First-principles data

NaBiTe2 in #166 by DFT-PBE -> C33 36.38 GPa, C44 15.16 GPa, ν_VRH 0.261, polycrystalline longitudinal elastic wave velocity v_l 2.811 km s⁻¹, aggregate shear-wave velocity V_S 1.599 km s⁻¹, Debye temperature (elastic) 163.9 K
WS2 in #194, +1.2% biaxial strain in the (0001) plane by GFN1-xTB (tight binding) -> m_h* (harmonic average over directions) 0.603 m₀, strain energy 3.562 meV/atom, mean in-plane normal stress in the tension-positive convention 2.731 GPa; vs expt.: WS2 (single layer, P63/mmc): hole mass 0.4 m_e (monolayer, film, 110 K, ARPES)
TiCl4 in #13 by PBE+D3(BJ) -> theoretical smallest direct gap 2.425 eV
SrAgSeCl in P4/nmm by DFT-PBE -> C13 28.24 GPa, C33 51.01 GPa, C44 14.87 GPa, ν_VRH 0.322, polycrystalline longitudinal elastic wave velocity v_l 3.380 km s⁻¹, aggregate shear-wave velocity V_S 1.734 km s⁻¹
ordered Ba0.5Sr0.5ZrO3 in #38, +3.38% shear strain between [100] and [010] by HSE06@PBE -> theoretical smallest direct gap 5.304 eV
CuO in #131 by DFT-PBEsol -> density of states within about 0.2 eV of the Fermi energy 0.562 states/eV per atom, average Fermi velocity 2.944 10⁵ m/s
CdCl2 in #166, +4.5% biaxial strain in the (0001) plane, other dimensions held by PET-OMat-S+D3(BJ) (machine-learned potential) -> strain energy 21.43 meV/atom, mean in-plane normal stress in the tension-positive convention 2.779 GPa
Bi2CoAlO6 in R3 by MACE-MPA-0 (machine-learned potential) -> volume 12 A^3/atom
wurtzite AlSb in #186, +2.4% biaxial strain in the (11-20) plane, other dimensions held by HSE06@PBE -> theoretical smallest direct gap 1.378 eV; vs expt.: unstrained AlSb (zincblende, F-43m): smallest direct gap 2.2 eV (300 K)
SiC in P3m1 by rVV10 -> formation enthalpy 0.5 eV per atom; vs expt.: SiC (phase not stated): formation enthalpy -65.3 kJ/mol, or -0.338 eV/atom (298 K)
Li4AgCuP2 in #160 by PET-MAD-S 1.6 (machine-learned potential) -> formation enthalpy -0.5 eV per atom
CoPd in #221 by DFT-PBEsol -> cell parameter a 2.954 angstrom, calculated density 10.65 g/cc, mean nearest-neighbor separation 2.558 angstrom